Compound & Space group & Method & Mean atomic volume [Å³ per atom] & experiment \\
\hline
K2TeO4 & I-42m & SCAN+rVV10 & 25 & K2TeO4 (Pnma): volume 18.52 Å³/atom (diffraction) \\